{"compound": "Cu2AgSb", "space_group": "P3m1, No. 156", "system": "uniaxial [11-20] strain of -0.75%", "method": "MACE-MPA-0 (machine-learned potential)", "average volume per atom [Å³/atom]": 17.7}
{"compound": "Ni2Co3Si10", "space_group": "C2/m, No. 12", "system": "under biaxial strain of +2.4% in the (001) plane", "method": "MACE-MPA-0 (machine-learned potential)", "average volume per atom [Å³/atom]": 13.4}
{"compound": "SnCs2Br3I3", "space_group": "Fmm2, No. 42", "system": "under biaxial strain of +1.5% in the (001) plane", "method": "GGA-PBE", "average volume per atom [Å³/atom]": 45.1}
{"compound": "CuAu-ordered silver indium selenide", "method": "SevenNet-l3i5 (machine-learned potential)", "average volume per atom [Å³/atom]": 29.1, "measured": "AgInSe2 (I-42d): volume = 27.00 Å³/atom (diffraction)"}
{"compound": "Rh3Mo2", "space_group": "P-3m1, No. 164", "method": "GGA-PBEsol", "average volume per atom [Å³/atom]": 14.3}
{"compound": "LiNO2", "space_group": "Imm2", "method": "MACE-MPA-0+D3(BJ) (machine-learned potential)", "average volume per atom [Å³/atom]": 10.3}
{"compound": "PbSeO3", "space_group": "P21/m", "method": "PET-MAD-S 1.6 (machine-learned potential)", "average volume per atom [Å³/atom]": 16.0, "measured": "volume = 16.00 Å³/atom (diffraction)"}
{"compound": "ZrO2", "space_group": "I4/m", "method": "GGA-PBEsol", "average volume per atom [Å³/atom]": 14.2, "measured": "ZrO2 (P21/c): volume = 11.70 Å³/atom (diffraction)"}
{"compound": "GaP", "space_group": "R-3m", "method": "revPBE", "average volume per atom [Å³/atom]": 21.5, "measured": "GaP (F-43m): volume = 20.24 Å³/atom (diffraction)"}
{"compound": "wurtzite CuCl", "space_group": "P63mc", "system": "+2% uniaxial strain along [1-100]", "method": "PBE+D3(BJ)", "average volume per atom [Å³/atom]": 19.4, "measured": "unstrained CuCl (P63mc): volume = 21.25 Å³/atom (diffraction)"}
{"compound": "HfAl2SrO6", "space_group": "R32, No. 155", "method": "r²SCAN", "average volume per atom [Å³/atom]": 10.2}
{"compound": "ThCr2Si2-type SrPd2Sb2", "space_group": "I4/mmm", "method": "GGA-PBEsol", "average volume per atom [Å³/atom]": 23.2}
{"compound": "CuAgO", "space_group": "Cmme, No. 67", "system": "uniaxial [001] strain of +1.2%", "method": "GGA-PBE", "average volume per atom [Å³/atom]": 15.8}
{"compound": "MgH4ZnO4", "space_group": "P2/m, No. 10", "system": "under biaxial strain of +2.4% in the (100) plane", "method": "PBE+D3(BJ)", "average volume per atom [Å³/atom]": 8.3}
{"compound": "LuTaO4", "space_group": "P-4m2", "system": "at 6 GPa", "method": "PET-OMat-S (machine-learned potential)", "average volume per atom [Å³/atom]": 10.9, "measured": "LuTaO4 (P2/c) at ambient pressure: volume = 11.92 Å³/atom (diffraction)"}
{"compound": "cubic perovskite rubidium zinc fluoride", "space_group": "Pm-3m, No. 221", "system": "under biaxial strain of +1% in the (110) plane", "method": "PBE+D3", "average volume per atom [Å³/atom]": 14.9, "measured": "unstrained RbZnF3 (P63/mmc): volume = 14.50 Å³/atom (diffraction)"}
{"compound": "Si2CGe", "space_group": "Pmn21, No. 31", "system": "under biaxial strain of -0.75% in the (001) plane", "method": "GGA-PBEsol", "average volume per atom [Å³/atom]": 14.7}
{"compound": "In3PAs2", "space_group": "P3m1", "method": "LAK", "average volume per atom [Å³/atom]": 28.9}
{"compound": "LaAsTe3", "space_group": "P21/m, No. 11", "system": "uniaxial [100] strain of -1.5%", "method": "MACE-MPA-0 (machine-learned potential)", "remark": "doubtful: it relaxed to a cell whose proportions differ from the given one's by over 8%", "average volume per atom [Å³/atom]": 30.8}
{"compound": "CdHgSeTe", "space_group": "P3m1, No. 156", "method": "PW91+U", "average volume per atom [Å³/atom]": 33.4}
{"compound": "Li2NiZrS4", "space_group": "P2/m", "method": "GGA-PBE", "average volume per atom [Å³/atom]": 17.4}
{"compound": "InGa4AlN6", "space_group": "P3m1", "method": "GFN1-xTB (tight binding)", "average volume per atom [Å³/atom]": 13.5}
{"compound": "Ga2AlInAs3Sb", "space_group": "Pmm2", "system": "-4.5% biaxial strain in the (010) plane", "method": "GGA-PBEsol", "average volume per atom [Å³/atom]": 24.1}
{"compound": "Zn2Hg2CdS5", "space_group": "Imm2, No. 44", "method": "GGA-PBE", "average volume per atom [Å³/atom]": 23.8}